DFT results

## tetragonal AgCu in #129, (001) facet, 21.5-Å-thick slab
PBEsol results
surface energy per unit area: 1.16 J/m2

## cubic Ta$_{3}$Mo$_{5}$ in #229
r2SCAN+rVV10 results
remark: doubtful: it includes the strain energy of another functional's geometry
alloy formation energy referenced to the Im-3m phases of molybdenum and tantalum: -168.1 meV/atom

## monoclinic HfMoN$_{2}$O$_{2}$ in #12, (001) facet, 13.0-Å-thick slab
r2SCAN+rVV10 results
conduction band minimum below the vacuum level: 5.85 eV

## hexagonal Hf$_{3}$ZrNb$_{4}$N$_{8}$ in #187
PET-MAD-S 1.6 (machine-learned potential) results
elastic stiffness coefficient c$_{44}$: 164.0 GPa
highest zone-center phonon frequency of the computed cell: 665.7 cm⁻¹
formation energy referenced to the P3m1 phases of ZrNbN$_{2}$ and HfNbN$_{2}$: -0.815 meV/atom
Poisson's ratio from the Hill-averaged bulk and shear moduli: 0.198
polycrystalline longitudinal sound velocity: 6.788 km/s
v$_{t}$ (polycrystal): 4.165 km/s

## face-centered cubic barium, (111) facet, 3.6-Å-thick slab
LDA results
surface energy per unit area: 0.45 J/m2

## orthorhombic Ge$_{4}$Se$_{3}$Te in #36, freestanding sheet, 1-layer
LAK results
remark: doubtful
valence band maximum below the vacuum level: 4.32 eV

## TaNbC2 in R-3m, W substituting for Ta, 1 in 8
r²SCAN results
energy of substitution: 1.87 eV

## trigonal NiAuSn$_{2}$ in #164, (11-20) facet, 8.4-Å-thick slab
PBE results
surface energy per unit area: 0.86 J/m2

## 1T-platinum diselenide in #164, Bi on the Se site, (0001)-oriented, in-plane biaxial strain of +1.6%, 1 of 18 sites doped
PBE+D3(BJ) results
a-axis length: 3.832 angstrom
c: 4.809 angstrom
mean dopant-site bond length (CN = 3): 2.725 angstrom
volume change per atom: 1.991 %

## orthorhombic TiNiGe$_{2}$ in #31, (010) facet, 11.5-Å-thick slab
LDA results
remark: doubtful: it includes the strain energy of another functional's geometry
surface energy per unit area: 1.41 J/m2

## InGaSb2 in P3m1, (11-20) surface, 8.9 Å film
PBEsol results
surface energy per unit area: 0.40 J/m2

## HfTiSiGe in Pm
MACE-MPA-0 (machine-learned potential) results
ΔH$_{f}$: -0.68 eV per atom

## ZrTi$_{3}$Te$_{4}$P$_{2}$, neutral P-site vacancy (next to 4 Ti and 2 Zr) in a sheet, 20-atom supercell, referenced to the pure elements
PET-MAD-S 1.6 (machine-learned potential) results
E$_{f}$: 4.25 eV

## HfZr2CN2 in P3m1
r2SCAN+rVV10 results
average DOS within approximately ±0.4 eV of the Fermi level: 0.272 states/eV per atom

## tetragonal PbBi in #123, (110) facet, 12.2-Å-thick slab
PBEsol results
average DOS within approximately ±0.2 eV of the Fermi level: 0.599 states/eV per atom

## monoclinic GeSi$_{2}$C$_{2}$Sn in #8
PBEsol results
V/N: 15.0 Å³ per atom

## orthorhombic MgZnO$_{2}$ in #26, (010) facet, 16.8-Å-thick slab
HSE06@PBE results
valence band maximum below the vacuum level: 6.64 eV

## cubic BaSnO3 in Pm-3m, neutral Ba vacancy, 40-atom cell, from the pure elements
MACE-MPA-0 (machine-learned potential) results
E$_{f}$: 7.84 eV

## FeCoTe2(100) in Imm2, t_film = 5.9 Å
RPBE results
remark: doubtful
work function φ: 4.15 eV

## orthorhombic SnSi$_{3}$ in #42, (100) facet, H-terminated 8.1 Å slab
PW91 results
valence band maximum below the vacuum level: 4.80 eV

## alpha-cristobalite silica in #92
non-SCC DFTB (tight binding) results
V/N: 13.5 Å³ per atom
lab value: volume = 14.27 Å³/atom (diffraction)

## rhombohedral TiTaC$_{2}$ in #166, (11-20) facet, 4.6-Å-thick slab
PBE results
average DOS within approximately ±0.2 eV of the Fermi level: 0.516 states/eV per atom

## Nb (niobium), (001) facet, 9.8-Å-thick slab
PBEsol results
average DOS within approximately ±0.2 eV of the Fermi level: 1.027 states/eV per atom

## orthorhombic Ti$_{2}$SeS in #44, neutral S-site vacancy, supercell of 32 atoms
PBE results
average DOS within approximately ±0.4 eV of the Fermi level: 0.514 states/eV per atom

## monoclinic Mg$_{2}$ZnHgSeTe$_{3}$ in #6
PBEsol results
remark: doubtful: the gap is so narrow that the bands may be inverted
hole conductivity effective mass (directional harmonic mean): 0.094 m0

## hexagonal RbAlSiO$_{4}$ in #173, neutral Rb-site vacancy, supercell of 42 atoms
PBE results
average outward displacement of the defect's nearest neighbors: 0.051 angstrom
largest host-atom relaxation distance: 0.146 angstrom

## tetragonal CsTlClI in #99, (110) facet, 17.1-Å-thick slab
LDA results
conduction band minimum below the vacuum level: 2.55 eV

## InAlP2 in P3m1, (11-20) surface, 14.0 Å film
PBEsol results
valence band maximum below the vacuum level: 5.34 eV

## tetragonal Lu$_{2}$Pd$_{2}$In in #127
PBEsol results
average DOS within approximately ±0.4 eV of the Fermi level: 0.572 states/eV per atom

## monoclinic In$_{2}$Ga$_{3}$AlAs$_{6}$ in #8, neutral In-site vacancy (site 2 of 2), 36-atom supercell, referenced to the pure elements
MACE-MPA-0 (machine-learned potential) results
E$_{f}$: 2.02 eV

## cubic boron nitride, (110) facet, 7.6-Å-thick slab
SevenNet-l3i5 (machine-learned potential) results
surface energy per unit area: 2.20 J/m2

## monoclinic NaLiTaNbO$_{6}$ in #5
PBE results
remark: doubtful
conduction-band effective mass: 3.21 m0